Simulation summary

GaMn₃Hf₂ [#166], -0.5% biaxial strain parallel to (0001) by hybrid DFT (HSE06) → volume 14 Å³/atom
GeSb₂Te₄ [#160] by r2SCAN+rVV10 → volume 32 Å³/atom
laitakarite (Bi4Se3) [R-3m], +3% biaxial strain in the (0001) plane by r2SCAN+D3(BJ) → volume 31 Å³/atom; vs experiment: unstrained Bi4Se3 (R-3m): volume = 30.08 Å³/atom (diffraction)
YGe₃ [#63], uniaxial strain ε = -2% along [010] by CHGNet 0.3.0 (machine-learned potential) → volume 21 Å³/atom
Ti2TaB6 [P6/mmm] by r2SCAN-L → volume 9 Å³/atom
Si5C2Ge3 [R3m], at 4 GPa by DFT-PBEsol → volume 16 Å³/atom
Ni₂ZrP₂ [#139], -0.5% biaxial strain parallel to (100) by MS-B86bl → volume 13 Å³/atom
SnZrYC [#186] by DFT (r2SCAN) → volume 20 Å³/atom
ordered EuGa₀.₅Al₀.₅ [#160] by HSE06+D3(BJ) → volume 28 Å³/atom
AlV [#166] by PET-MAD-S 1.6 (machine-learned potential) → volume 14 Å³/atom
VMgI₄ [#166] by HSE06+D3(BJ) → volume 31 Å³/atom
Y₃LaTeSe₃At₄ [#8] by HSE06+D3(BJ) → volume 35 Å³/atom
ordered In₀.₂₅Ga₀.₇₅Sb₀.₅As₀.₅ [#160] by PET-OMat-S (machine-learned potential) → volume 28 Å³/atom
Al₅Rh₄Ru [#123] by MACE-MPA-0 (machine-learned potential) → volume 14 Å³/atom
TaMgN₂ [#141] by DFT (r2SCAN) → volume 10 Å³/atom
SnPbTi₂Zr₂ [#107] by MACE-MPA-0 (machine-learned potential) → volume 21 Å³/atom
Zn₃S₂Te [#160] by DFT (r2SCAN) → volume 22 Å³/atom
CaMg2Te3 [Immm] by vdW-DF → volume 30 Å³/atom
1T-MoTe₂ by DFT (LDA) → volume 24 Å³/atom; vs experiment: MoTe2 (P63/mmc): volume = 24.96 Å³/atom (diffraction)
AlRuHf₄C₂ [#187] by vdW-DF3-opt2 → volume 16 Å³/atom
cubic CaF₂ by optPBE-vdW → volume 14 Å³/atom; vs experiment: volume = 13.58 Å³/atom (diffraction)
Au₃Zr₂Al [#123] by vdW-DF-cx → volume 18 Å³/atom
Pt2Si [I4/mmm] by DFT (r2SCAN) → volume 15 Å³/atom; vs experiment: volume = 15.49 Å³/atom (diffraction)
Au4AgIn [C2/m] by hybrid DFT (HSE06) → volume 18 Å³/atom
Ta₂BaO₆ [#12] by vdW-DF2 → volume 17 Å³/atom
NiCoYLaSe₆ [#146] by rSCAN → volume 21 Å³/atom
In2TiCl6 [C2/m] by r2SCAN+rVV10 → volume 26 Å³/atom
Sn₂In₇ [#162], +1.6% biaxial strain parallel to (112̄0) by OFR2 → volume 26 Å³/atom
Sn₃Zn₃Sb₄P₂ [#8] by MACE-MPA-0 (machine-learned potential) → volume 29 Å³/atom
Te4AsP3Se2 [Cm] by r2SCAN+D3(BJ) → volume 25 Å³/atom
PN2Br5 [P1] by PET-MAD-S 1.6+D3(BJ) (machine-learned potential) → volume 33 Å³/atom
BeBa₂N₂ [#139] by r2SCAN+D4 → volume 20 Å³/atom